When LaLuP₂ (#123) is calculated with PET-OMat-S (machine-learned potential), the isotropic shear modulus μ (Hill approximation) is 49.25 GPa, the Hill-averaged Young's modulus is 121.8 GPa, the single-crystal elastic constant C11 is 138.4 GPa, the single-crystal elastic constant C12 is 66.01 GPa, the single-crystal elastic constant C13 is 25.84 GPa and the single-crystal elastic constant C33 is 180.4 GPa. We ran rev-vdW-DF2 on MnRuBr₆ (#12) and found that its net magnetic moment μ is 0.70 Bohr magnetons per atom. When ordered Cd₀.₆Zn₀.₄Se₀.₄Te₀.₆ (#160) is calculated with DFT (r2SCAN), the conduction-band effective mass is 0.10 m₀. When Sr2Au2PAs (P-6m2) (+2.4% uniaxial strain along [11-20]) is calculated with PBEsol+D3, the ΔE vs. the undeformed cell is 5.208 meV atom⁻¹ and the uniaxial normal stress (compression negative) is 3.047 GPa. We ran EAM (force field) on Ta₈W (#139) and found that its volume per atom is 17.7 Å3/atom. When CsTaAs2O8 (C2/m) (+1% biaxial strain in the (010) plane) is calculated with hybrid DFT (HSE06), the calculated energy band gap is 5.12 eV. When Cu2Te (C2/m) is calculated with vdW-DF3-opt2, the E_form is 0.00 eV atom⁻¹. In the lab, Cu2Te (phase not stated) shows a formation enthalpy of -41.8 kJ/mol (298.15 K). When FeIr₂Rh (#119) is calculated with DFT (LDA), the orbital moment of the most magnetic element is 0.110 Bohr magnetons. When MoSSe (#156) is calculated with DFT (LDA), the calculated minimum direct band gap is 1.145 eV. We ran DFT (LDA) on Co (Fm-3m) (-3% uniaxial strain along [001]) and found that its D(E) averaged from about 0.2 eV below to about 0.2 eV above EF is 1.352 states/eV per atom, its mean Fermi speed is 3.299 10⁵ m/s, its spin polarisation near the Fermi level is -43.60 %, its largest on-site spin moment is 1.473 Bohr magnetons, its ΔE vs. the undeformed cell is 6.264 meV atom⁻¹ and its uniaxial normal stress (compression negative) is -5.962 GPa. In the lab, Co (cubic close-packed (fcc), nanocrystalline, Fm-3m) shows an ordered moment of 1.8 μB (film, 21.6 nm, for Co, 300 K, SQUID magnetometry). We ran hybrid DFT (HSE06) on Li₂PbCrO₄ (#121) (remark: doubtful: the cell is unstable against strain in DFT) and found that its single-crystal elastic constant C11 is 166.2 GPa, its single-crystal elastic constant C12 is 67.96 GPa, its single-crystal elastic constant C13 is 65.50 GPa, its single-crystal elastic constant C33 is 95.75 GPa and its single-crystal elastic constant C44 is -10.86 GPa. When V2Pt3 (Immm) is calculated with DFT (r2SCAN), the E_form is -0.59 eV atom⁻¹. We ran DFT (PBEsol) on KTlBiH (#156) and found that its single-crystal elastic constant C44 is 10.10 GPa, its Voigt-Reuss-Hill Poisson ratio ν_VRH is 0.261, its vL (polycrystal) is 2.195 km/s, its vt (polycrystal) is 1.248 km/s and its Debye characteristic temperature from elastic data is 134.6 K. We ran DFT (r2SCAN) on YTi₂N₃ (#139) and found that its density ρ is 5.548 g cm⁻³, its mean nearest-neighbour distance is 2.090 Å, its unit-cell edge length a is 3.193 Å, its lattice constant c is 13.31 Å and its mean distance between the titanium site and the 6 closest atoms is 2.223 Å. We ran GW (G0W0@HSE06) on ScOI (scandium oxyiodide) (#59) and found that its calculated minimum direct band gap is 4.970 eV. We ran DFT (r2SCAN) on NaCuMnSe2 (Cm) (+0.8% biaxial strain in the (001) plane) and found that its volume per atom is 20.9 Å3/atom. We ran DFT (PBEsol) on BaPd₂As₂ (#12) (at 3 GPa) and found that its calculated energy band gap is 0.00 eV. In experiments on BaPd2As2 (P4/mmm) at ambient pressure, the band gap is 0 eV (a metal, no gap). We ran hybrid DFT (HSE06) on Rb₂MgIBr₃ (#71) (at 4.5 GPa) and found that its unit-cell edge length a is 5.055 Å, its cell parameter along the b axis is 5.397 Å, its lattice constant c is 16.35 Å, its density ρ is 4.183 g cm⁻³, its mean nearest-neighbour distance is 2.760 Å and its smallest first-neighbour distance of iodine is 2.699 Å. When C₈H₄N₂S₂ (#14) (at 6 GPa) is calculated with r²SCAN+D3(BJ), the calculated minimum direct band gap is 2.785 eV. When C6H17BiN2O5 (P-1) is calculated with HSE06+D3, the calculated minimum direct band gap is 2.784 eV and the hole conductivity effective mass (directional harmonic mean) is 6.771 m₀. When Bi₂Te₃O₁₀ (#15) ((001) in-plane biaxial strain of -0.75%) is calculated with DFT (PBEsol), the volume per atom is 15.7 Å3/atom. We ran SOGGA on Nb₁₁W (#71) (+1.5% strain applied along the [010] axis) and found that its calculated energy band gap is 0.00 eV. When La₆GdSe₈ (#225) is calculated with DFT (PBEsol), the E_form is -2.00 eV atom⁻¹. When ordered Mg₀.₅Zn₀.₅Al₂O₄ (#38) is calculated with DFT (PBEsol), the volume per atom is 8.6 Å3/atom.